First-principles data

Compound & Symmetry & Case & Method & Remark & Result & experiment \\
\hline
NaCl-type LaSb & - & compare: elements & DFT (PBEsol) & - & band gap in PBEsol 0.00 eV & band gap = 0 eV (NaCl type, a metal, no gap) \\
ZrCoZnAl$_{4}$ & P4/mmm & - & r2SCAN meta-GGA & - & energy of formation -0.5 eV/atom & - \\
KCuHfSe3 & Cmcm & - & HSE06 hybrid DFT & - & calculated least direct gap 1.15 eV & KCuHfSe3 (P21/m): band gap = 1.3 eV (powder, diffuse reflectance) \\
Tl2Zn3Se4 & Ibam & - & r2SCAN meta-GGA & - & density 6.62 g/cm³; cohesive energy 2.75 eV/atom & - \\
EuSnBi & I41/amd & - & r2SCAN+rVV10 & the magnetic order is undecided & largest atomic moment 6.82 μB; magnetisation 0.00 T; size of the spin polarisation at Fermi level 0.0 %; lead of parallel spins over the best other order -3 meV per magnetic atom & - \\
RhAgCd2H2 & P4/mmm & - & r2SCAN meta-GGA & - & density 9.31 g/cm³; cohesive energy 2.59 eV/atom; states at Fermi level 0.20 per eV per atom & - \\
Rb$_{2}$Te$_{3}$ & Pmmn & - & r2SCAN meta-GGA & - & net moment 0.0 μB/atom & - \\
K$_{2}$MgNi$_{3}$O$_{8}$ & C2/m & - & r2SCAN+rVV10 & - & volume 12 Å³/atom & - \\
PdCl$_{2}$ & I4/m & - & DFT (PBE) & - & calculated band gap 1.5 eV & - \\
AgF2 & Cmmm & - & r2SCAN meta-GGA & - & volume 15 Å³/atom & AgF2 (Pbca): volume = 13.59 Å³/atom (diffraction) \\
RbSnBr$_{3}$ & Pnma & - & r2SCAN+rVV10 & - & mass that the first step gives off as Br 27.0 % & - \\
LiTaSiO5 & C2/c & - & r2SCAN meta-GGA & - & energy of formation -3.0 eV/atom & - \\
Au$_{2}$Al & Pnma & - & r2SCAN meta-GGA & - & density 13.73 g/cm³; energy above competing phases 69 meV/atom; cohesive energy 3.73 eV/atom; states at Fermi level 0.32 per eV per atom & - \\
ordered Ba$_{0.5}$Sr$_{0.5}$Cl$_{2}$O$_{2}$ & Pmn2$_{1}$ & - & HSE06 hybrid DFT & - & calculated band gap 6.8 eV & - \\
Lu(OH)Cl2 & P-1 & - & r2SCAN+D4 & - & net moment 0.0 μB/atom & - \\
NH$_{3}$S$_{2}$O$_{2}$ & Cm & - & r2SCAN+D4 & - & energy of formation -0.6 eV/atom & - \\
CrV$_{3}$Se$_{4}$ & P2/m & - & HSE06 hybrid DFT & - & calculated band gap 0.8 eV & - \\
LuCuSe$_{2}$ & P2$_{1}$/c & compare: mixture & DFT-LDA & - & volume in LDA 18.93 Å³ per atom; formation energy in LDA -1.164 eV per atom & - \\
Fe$_{2}$OF$_{3}$ & P-1 & - & r2SCAN+U & - & density 4.44 g/cm³; energy above competing phases 30 meV/atom & - \\
TaMnB$_{3}$ & Cmcm & - & r2SCAN meta-GGA & - & energy of formation -0.6 eV/atom & - \\
ordered Mg$_{1.5}$Zn$_{0.5}$MnP$_{2}$ & P3m1 & - & r2SCAN+rVV10 & - & volume 18 Å³/atom & - \\
Ca$_{2}$ZnGe & Pmn2$_{1}$ & - & r2SCAN meta-GGA & - & density 3.58 g/cm³; energy above competing phases 67 meV/atom; cohesive energy 2.91 eV/atom; states at Fermi level 0.20 per eV per atom & - \\
BaAuCd & P63/mmc & - & r2SCAN meta-GGA & - & net moment 0.0 μB/atom & - \\
Li2LuYO4 & Pc & - & HSE06 hybrid DFT & - & energy of formation -3.0 eV/atom & - \\
SrZnGa & P-6m2 & - & r2SCAN meta-GGA & - & volume 25 Å³/atom & - \\
W$_{7}$Os$_{3}$B$_{2}$C$_{6}$ & P3m1 & - & r2SCAN meta-GGA & - & density 16.51 g/cm³; energy above competing phases 56 meV/atom; cohesive energy 7.81 eV/atom; states at Fermi level 0.25 per eV per atom & - \\
RbBe$_{4}$As$_{3}$ & P4/mmm & - & r2SCAN meta-GGA & - & volume 18 Å³/atom & - \\
KNO & C2/m & - & DD-r2SCANH & - & calculated band gap 7.2 eV & - \\
alpha-LiGaO$_{2}$ & - & - & r2SCAN meta-GGA & - & energy of formation -2.2 eV/atom & - \\
ordered MoTe$_{1.25}$Se$_{0.75}$ & P3m1 & - & HSE06 hybrid DFT & - & calculated band gap 0.3 eV & - \\
tetragonal BiCoO3 & P4mm & - & r2SCAN+U fit to orders & - & magnon bandwidth by the fit to orders 72 meV; Curie-Weiss temperature by the fit to orders -651 K; magnon speed by the fit to orders 28.5 km/s; mean-field Néel temperature by the fit to orders 550 K & - \\
KPtTaTe$_{3}$ & P2$_{1}$/m & - & r2SCAN meta-GGA & - & density 7.76 g/cm³; cohesive energy 4.20 eV/atom; states at Fermi level 0.03 per eV per atom & - \\